Simulation summary

orthorhombic La$_2$N$_3$W in Immm; r2SCAN; unscreened intraband plasma energy: 3.61 eV; minimum Drude plasma frequency over polarization directions: 2.19 eV; lowest plasmon frequency: 1.33 eV; width of the transparent window on the high-energy side of the plasmon: 0.00 eV; α$_s$ (opaque sample): 59 %; visible light transmittance of a 10 nm film: 45 %
cubic AmCdHg$_2$ in Fm-3m; r2SCAN; shortest Am–Hg bond length: 3.16 Å; shortest Hg–Cd bond length: 3.16 Å
cubic In$_2$O$_7$Pt$_2$ in Fd-3m; r2SCAN; mean Bader atomic volume of platinum: 12.7 Å3; mean Bader atomic volume of indium: 11.7 Å3; mean Bader atomic volume of oxygen: 10.8 Å3
Co2FeGa in Fm-3m; r2SCAN; Co-3d N(E$_F$) per eV per Co atom: 0.44; Fe-3d N(E$_F$) per eV per Fe atom: 0.13; Ga-4s N(E$_F$) per eV per Ga atom: 0.031; Ga-4p N(E$_F$) per eV per Ga atom: 0.20
SrVSeO6 in P-31c; r2SCAN; per-atom electron population of the occupied V(3d) states: 2.9; V 3d-band center vs. VBM (occupied states): -3.68 eV; per-atom electron population of the occupied Se(4p) states: 1.4; Se 4p-band center vs. VBM (occupied states): -7.81 eV; per-atom electron population of the occupied O(2p) states: 4.8; O 2p-band center vs. VBM (occupied states): -4.03 eV
orthorhombic Rb$_2$Te$_3$ in Pnma; r²SCAN+rVV10; atomic volume: 40 A^3/atom [experimental value: volume 40.83 Å³/atom (diffraction)]
rhombohedral C$_3$OS$_3$Y$_8$ in R-3m; r2SCAN; electron count per formula unit in the interstitial region: 0.57
monoclinic Mn$_3$Zn$_7$ in C2/m; r2SCAN; net magnetization: 1.1 μB/atom